First-principles data

formula	symmetry	system	method	κC/(κP + κC) at 300 K (phonon BTE, ML potential) [%]	relative weight of the four-phonon channel in the scattering of phonons that carry heat, from MLIP-based Boltzmann transport at 300 K [%]	mean free path above which phonons carry half of the heat at 300 K (Boltzmann transport, machine-learned potential) [nm]	phonon thermal conductivity along a at 300 K from the BTE with MLIP force constants [W/m-K]	κL along b at 300 K (BTE, MLIP) [W/m-K]	MLIP-based BTE lattice thermal conductivity along c at 300 K [W/m-K]	experimental value
LuLaCa2Ge2O9	P21/c, no. 14	temperature: 300	Boltzmann equation in PET-MAD, on a structure that the potential relaxed and DFT didn't	30.92	9.8	33.8	2.04	1.50	1.62	-
BiCaTe4	P-3m1, no. 164	temperature: 300	Boltzmann equation in PET-MAD, on a structure that the potential relaxed and DFT didn't	10.18	11.5	15.4	1.84	1.84	0.35	-
LaSeS	Pnma, no. 62	temperature: 300	Boltzmann equation in PET-MAD, on a structure that the potential relaxed and DFT didn't	9.40	4.6	14.8	1.97	1.53	1.98	-
Hf2PtO6	P42/mnm, no. 136	temperature: 300	Boltzmann equation in PET-MAD, on a structure that the potential relaxed and DFT didn't	2.95	5.6	61.9	17.02	17.02	18.17	-
TlCuCd2Sb2Se6	I-42m	temperature: 300	Boltzmann equation in PET-MAD, on a structure that the potential relaxed and DFT didn't	39.81	17.4	5.2	0.33	0.33	0.36	-
GaMgLuO4	R3m, no. 160	temperature: 300	Boltzmann equation in PET-MAD, on a structure that the potential relaxed and DFT didn't	1.72	4.4	95.0	16.05	16.05	14.02	-
BPO4	I-4, no. 82	temperature: 300, grain: 20	Boltzmann equation in PET-MAD, on a structure that the potential relaxed and DFT didn't	0.51	10.4	40.6	45.86	45.86	39.01	-
Ni2SiO4	Fd-3m, no. 227	temperature: 300	Boltzmann equation in PET-OMat, on a structure that the potential relaxed and DFT didn't	1.77	3.2	96.7	25.10	25.10	25.10	-
PtPdS2	P42/m, no. 84	temperature: 300	Boltzmann equation in PET-MAD, on a structure that the potential relaxed and DFT didn't	0.38	8.4	140.0	24.38	24.38	19.18	-
BeMgSe2	I-42d, no. 122	temperature: 300	Boltzmann equation in PET-MAD, on a structure that the potential relaxed and DFT didn't	0.78	7.8	118.5	21.13	21.13	18.30	-
HgAs2O6	P-31m, no. 162	temperature: 300, grain: 50	Boltzmann equation in PET-MAD, on a structure that the potential relaxed and DFT didn't	4.34	4.6	11.2	10.55	10.55	3.50	-
HfSiO4	I41/amd, no. 141	temperature: 300, grain: 20	Boltzmann equation in PET-MAD, on a structure that the potential relaxed and DFT didn't	2.00	3.0	87.5	18.84	18.84	27.02	thermal conductivity 11 W/(m K) (polycrystal, 295 K)